DFT results

Experimentally, Ba2ScTaO6 (Fm-3m) has a band gap of 4.66 eV (powder, diffuse reflectance). Calculations on double perovskite Ba2ScTaO6 (Fm-3m) with DFT (LDA) yield a calculated electronic band gap of 3.07 eV.
Calculations on Cs4GaBr5 (I4) with DFT-PBEsol yield a calculated electronic band gap of 3.55 eV.
With DFT-PBEsol, we obtain for ordered Cs0.5Rb0.5LiTe (P4mm) (same cell size and shape as CsRbLi2Se2) a calculated electronic band gap of 2.00 eV.
Calculations on Li3VSe4 (P-43m) with DFT-HSE06 yield a calculated electronic band gap of 2.55 eV.
With DFT-HSE06, we obtain for Pb3STeSe (C2/m) a calculated electronic band gap of 0.87 eV.
With GW (G0W0 from r²SCAN), we obtain for Zn2ScGa3O8 (R-3m) a calculated electronic band gap of 4.72 eV.
With optB86b-vdW, we obtain for BeInAlTeSe3 (P1) (at 6 GPa) a calculated electronic band gap of 1.48 eV.
With DFT-HSE06, we obtain for CuGa3P2Se2 (P-4m2) (on the lattice of CuAl3P2Se2) a calculated electronic band gap of 1.59 eV.
Calculations on Ca2IrZn6 (P-3m1) with DFT (LDA) yield a calculated electronic band gap of 0.00 eV.
With r²SCAN+D3(BJ)-ATM, we obtain for K3LuTa2O8 (P-3m1) a calculated electronic band gap of 5.03 eV.
With DSH, we obtain for PbCd3SeS3 (Cm) a calculated electronic band gap of 2.64 eV.
With DD-RSH-CAM, we obtain for LaLuY2O6 (Pm) a calculated electronic band gap of 6.66 eV.